Calculations on tetragonal Sc$_{4}$Zn (I4/mmm, #139) with r2SCAN yield a DOS(E$_{F}$) of 0.83 per eV per atom.
With r2SCAN, we obtain for tetragonal La$_{4}$Mg (I4/mmm, #139) a shear modulus of elasticity of 19.0 GPa, a Young's modulus of 46.2 GPa, a Poisson ratio of 0.22, a crystallographic density D$_{x}$ of 5.38 g/cm3, a bulk modulus B of 27.0 GPa and an A^U of 1.5.
With r2SCAN, we obtain for Ti2NbV2B6 (Cmmm) an atomic volume of 10 A^3/atom.
Calculations on tetragonal Sr$_{2}$(HF)$_{2}$(HF$_{2}$)$_{2}$(PF$_{6}$)F (P4$_{1}$22, #91) with r2SCAN yield an atomic volume of 12 A^3/atom. As measured, it has a volume of 12.18 Å³/atom (diffraction).
Calculations on orthorhombic FrRb$_{2}$PtO$_{2}$ (Pnnm, #58) with r2SCAN+rVV10 yield a hull distance of 2 meV atom⁻¹, a crystallographic density D$_{x}$ of 6.49 g/cm3 and a ΔE$_{f}$ with SOC of -1.054 eV/atom.
Calculations on monoclinic NH$_{4}$Au(SCN)$_{2}$ (C2/c, #15) with r2SCAN+rVV10 yield a conduction-band density-of-states effective mass of 3.1 mₑ, a conduction band effective density of states N$_{c}$ at 300 K of 1.4e+20 cm⁻³, an energy separation to the next conduction band of 0.08 eV, a hole effective mass of 0.64 mₑ, a density of states effective mass of holes of 1.2 mₑ and an effective density of states in the valence band at 300 K of 3.2e+19 cm⁻³.
Calculations on tetragonal Sc$_{2}$MgRh$_{5}$Si$_{2}$ (P4/mbm, #127) with r2SCAN yield a closest Rh–Si contact distance of 2.33 Å, a closest Sc–Si contact distance of 2.70 Å and a closest Mg–Rh contact distance of 2.72 Å.
With r2SCAN, we obtain for orthorhombic EuPdSb (Pnma, #62) an E$_{form}$ of -1.1 eV/atom.
Calculations on monoclinic Li$_{3}$Rh$_{2}$IrO$_{6}$ (C2/m, #12) with r2SCAN yield a calculated bandgap energy of 1.6 eV.
Calculations on orthorhombic LiAcVN$_{3}$ (Cmcm, #63) with HSE06 yield a calculated bandgap energy of 1.4 eV.
Calculations on orthorhombic CaTbCuSe$_{3}$ (Cmcm, #63) with r2SCAN shifted to the HSE06 gap yield a refractive index for 589 nm light polarised parallel to the a-axis of 2.91, a refractive index n along [010] at λ = 589 nm of 2.83 and a c-axis refractive index at 589 nm of 2.87.
Calculations on Nb7Mo5 (Cmmm) with r2SCAN yield a stiffness coefficient c$_{44}$ of 47.8 GPa, a stiffness coefficient c$_{55}$ of 49.6 GPa and a stiffness coefficient c$_{66}$ of 45.8 GPa.